Computed values

## Ca<sub>2</sub>BiBr (space group C2/c)
r2SCAN results
bulk modulus B<sub>0</sub>: 27 GPa

## ScAsS (space group Pnma)
r2SCAN results
bulk modulus B<sub>0</sub>: 54 GPa

## diindium triselenide (In<sub>2</sub>Se<sub>3</sub>) (space group P2<sub>1</sub>/c)
r2SCAN+rVV10 results
bulk modulus B<sub>0</sub>: 25 GPa
expt.: In2Se3 (beta' (monoclinic, layered), C2/m): bulk modulus = 41.7 GPa (powder, synchrotron XRD in diamond anvil cell)

## Sr8Ca7CrO16 (space group P-1)
r2SCAN results
bulk modulus B<sub>0</sub>: 100 GPa